Simulation summary

DD-RSH-CAM with spin-orbit coupling run on tetragonal AlCuInNaTe4 (I-4, #82) finished: calculated Eg = 1.8 eV
HSE run on zincblende HgTe finished: calculated Eg = 0.0 eV; vs experiment: band gap = 0 eV (a semimetal, at an unstated temperature)
HSE run on rhombohedral Al2C3N6 (R-3c, #167) finished: calculated Eg = 4.2 eV
r²SCAN run on Pr2MgNiO6 (P31c) (remark: 4f levels left out) finished: calculated Eg = 2.1 eV
HSE run on La3AlCO4 (P4/nmm) finished: calculated Eg = 0.6 eV
HSE run on cubic CrF6Na3 (Ia-3, #206) finished: calculated Eg = 5.8 eV
HSE run on tetragonal ordered Hg0.5Zn0.5SiP2 (I-4, #82) finished: calculated Eg = 2.2 eV
DD-r²SCANH with spin-orbit coupling run on scheelite-type F4LiLu finished: calculated Eg = 13.4 eV; vs experiment: band gap = 10.4 eV (scheelite, single crystal)